First-principles data

Task: estimate the PET-OMat-S (machine-learned potential) result for FeCo2 (No. 12).
Answer: formation energy 0.03 eV/atom

Task: estimate the revPBE+D3(BJ) result for Sr2BN2Br (No. 166) (biaxially strained by -2% in the (0001) plane).
Answer: computed smallest direct gap 3.427 eV

Task: estimate the GGA-PBEsol result for M'-type YTaO4 (biaxially strained by +2% in the (100) plane).
Answer: lattice constant a 5.038 Å, lattice constant b 5.530 Å, lattice constant c 5.392 Å, density 7.434 g/cm³, mean distance to the nearest neighbour 1.984 Å and shortest distance from O to its first shell of neighbours 1.878 Å
Experimentally, YTaO4 (M' monoclinic, P2/c) has a density of 7.55 g/cm³ (lightly doped phosphor). Experimentally, YTaO4 (P2/c) has a = 5.109, c = 5.296 Å (powder, synchrotron X-ray diffraction, on the paper's own axes).

Task: estimate the GGA-PBE result for Si6C5Ge (No. 8).
Answer: density of states within about 0.4 eV of the Fermi level 0.081 states/eV per atom

Task: estimate the GGA-PBE result for Hf4TiWSi2O16 (P-4m2) (remark: doubtful).
Answer: density of states within about 0.4 eV of the Fermi level 0.241 states/eV per atom

Q: What does r2SCAN meta-GGA give for AlTaO4 (No. 12) (ε_[010] = -2.25%, uniaxial) (remark: doubtful)?
A: The mean electron effective mass is 1.32 m_e.

Q: What does GGA-PBEsol give for HfZrVGeO8 (I-4)?
A: The formation energy is -2.85 eV/atom.

Task: estimate the HSE06 hybrid DFT result for LuBiAl2O6 (No. 123).
Answer: computed band gap 3.95 eV

Task: estimate the GW (G₀W₀@PBE) result for ScNbO4 (No. 115) (4 GPa).
Answer: computed band gap 2.90 eV
When ScNbO4 (monoclinic wolframite-type, P2/c) at ambient pressure is measured, the band gap is 4.8 eV (powder, UV-vis diffuse reflectance).

Task: estimate the GGA-PBE result for WMo2CoB3 (No. 63).
Answer: net magnetic moment 0.00 μB/atom

Q: What does GGA-PBEsol give for Fe5Ni3 (C2) (-1.5% uniaxial strain along [010])?
A: The longest distance from Fe to its first shell of neighbours is 2.600 Å and the mean transverse strain is 0.576 %.

Q: What does Stillinger-Weber (force field) give for zinc-blende CdS (ε_[111] = +2%, uniaxial)?
A: The volume is 25.1 Å³/atom.
When unstrained CdS (F-43m) is measured, the volume is 24.81 Å³/atom (diffraction).